| crystal | symmetry | case | method | result | measured |
|---|---|---|---|---|---|
| orthorhombic MnFeCo$_2$Ni$_4$ | Pmm2 | +1% uniaxial strain along [100] | MEAM (force field) | cell volume per atom 11.3 Å³ per atom | - |
| tetragonal ordered Sc$_{0.6}$Ga$_{0.4}$N | I4/mmm | +2% biaxial strain in the (100) plane | PET-MAD-S 1.6 (machine-learned potential) | energy difference ΔE with respect to the unstrained lattice 12.42 meV atom⁻¹; average in-plane stress (tensile positive) 9.126 GPa | - |
| monoclinic NaFeO$_2$ | C2/m | -0.5% biaxial strain in the (100) plane | DFT-PBE | cell volume per atom 10.8 Å³ per atom | unstrained NaFeO2 (Pna21): volume = 13.60 Å³/atom (diffraction) |
| trigonal Pb$_3$MgNb$_2$O$_9$ | P-3m1 | - | DFT-PBE | E$_{form}$ -2.07 eV atom⁻¹ | - |
| CdMnCl$_4$ | - | free-standing 2D crystal, +2% uniaxial strain in its plane, at right angles to a shortest lattice vector, other dimensions held | PBE+U | conduction band minimum below the vacuum level 3.69 eV | - |
| monoclinic InS | C2/m | +1% biaxial strain in the (010) plane | hybrid DFT (HSE06) | calculated energy band gap 1.34 eV | unstrained InS (orthorhombic, Pnnm): band gap = 2.07 eV (4.2 K) |
| trigonal PbSiCSn | P3m1 | at 3 GPa | rev-vdW-DF2 | change in cell volume -4.791 % | - |
| cubic AuAgGa$_2$ | Fm-3m | at 3 GPa | r2SCAN+D3(BJ) | average DOS within approximately ±0.2 eV of the Fermi level 0.352 states/eV per atom; mean Fermi speed 11.96 10⁵ m/s | - |
| 3C-GeC | - | -1% biaxial strain in the (001) plane | HSE06@PBE | calculated energy band gap 2.30 eV | - |
| monoclinic Al$_6$Se$_7$ | P2$_1$/m | - | DFT (LDA) | cell volume per atom 20.3 Å³ per atom | - |
| F6 Fe1 K1 Mg1 | Imma | - | PBE+U | cell parameter a 7.233 Å; lattice parameter b 7.446 Å; c lattice constant 10.45 Å | - |
| rhombohedral ordered Ta$_{1.5}$Nb$_{1.5}$Si | R32 | - | DFT (LDA) | average DOS within approximately ±0.2 eV of the Fermi level 1.155 states/eV per atom | - |
| ordered Cd$_{0.5}$Hg$_{0.5}$Br$_2$ | - | free-standing 2D crystal | DFT-PBEsol | ionisation energy 6.94 eV | - |
| B2 TiCu | Pm-3m | - | EAM (force field) | cell volume per atom 14.7 Å³ per atom | TiCu (P4/mmm): volume = 14.08 Å³/atom (diffraction) |
| cubic perovskite SrZrO$_3$ | - | - | SevenNet-0 (machine-learned potential) | B$_0$ 158 GPa | SrZrO3 (Pnma): bulk modulus = 157 GPa (powder, quoted from McKnight et al. and Knight and Bull) |
| monoclinic ordered Hf$_{0.5}$Zr$_{0.25}$Ti$_{0.25}$N | Cm | -1.5% biaxial strain in the (001) plane | DFT (LDA) | longest center-to-vertex distance in the Hf coordination polyhedron 2.259 Å; out-of-plane strain normal to (001) 1.094 % | - |